First-principles data

KMnSbCl6 (P312, #149)
functional: DFT (r2SCAN)
remark: the magnetic order is undecided
site magnetic moment (max.): 4.45 Bohr magnetons
saturation magnetization: 0.00 T
energy advantage of parallel spin alignment over the best alternative arrangement: 0.0 meV per magnetic atom

Na2FeO3 (Cc)
functional: DFT (r2SCAN)
net magnetic moment μ: 0.00 μB per atom

Cs3Ni2I7 (I4/mmm, #139)
functional: r2SCAN+U
net magnetic moment μ: 0.00 μB per atom

Li2Fe2(PO4)(P2O7) (Amm2, #38)
functional: r2SCAN+U
net magnetic moment μ: 0.00 μB per atom

SrBiO2I (I4mm)
functional: hybrid DFT (HSE06)
calculated minimum vertical gap between the valence and conduction bands: 3.30 eV

GaCrSe2 (R-3m, #166)
functional: r2SCAN+rVV10
remark: the magnetic order is undecided
net magnetic moment μ: 0.00 μB per atom

ZrH4Si2O4 (P-4m2, #115)
functional: hybrid DFT (HSE06)
calculated band gap Eg: 6.31 eV

PbMnO3 (Pnma)
functional: DFT (r2SCAN)
site magnetic moment (max.): 2.40 Bohr magnetons
saturation magnetization: 0.00 T
energy advantage of parallel spin alignment over the best alternative arrangement: -120 meV per magnetic atom

CuCoMnF6 (Pc, #7)
functional: r2SCAN+U
site magnetic moment (max.): 4.15 Bohr magnetons
saturation magnetization: 0.00 T
energy advantage of parallel spin alignment over the best alternative arrangement: -40.8 meV per magnetic atom

Sc3MgH6 (P-3m1)
functional: DFT (r2SCAN)
theoretical density: 2.62 g/cc
decomposition energy (negative if stable): 29 meV atom⁻¹
E_coh: 3.43 eV/atom
electronic DOS g(EF): 0.23 per eV per atom

EuSb2TeO8 (C2, #5)
functional: DFT (r2SCAN)
formation energy: -1.79 eV/atom

RhBO3 (R-3c, #167)
functional: DFT-PBE
theoretical density: 5.81 g/cc
decomposition energy (negative if stable): 19 meV atom⁻¹
E_coh: 5.79 eV/atom

lonsdaleite (C) (P63/mmc)
functional: r2SCANh
cell volume per atom: 5.6 Å³/atom
experiment: volume 5.56 Å³/atom (diffraction)

LiEuF3 (Pm-3m, #221)
functional: DFT (r2SCAN)
site magnetic moment (max.): 6.86 Bohr magnetons
saturation magnetization: 1.46 T
energy advantage of parallel spin alignment over the best alternative arrangement: 4 meV per magnetic atom

K3V5O10 (P1)
functional: DFT-PBE
cell volume per atom: 12.9 Å³/atom

TlLaF4 (I41/amd, #141)
functional: r2SCAN+rVV10
B0: 69 GPa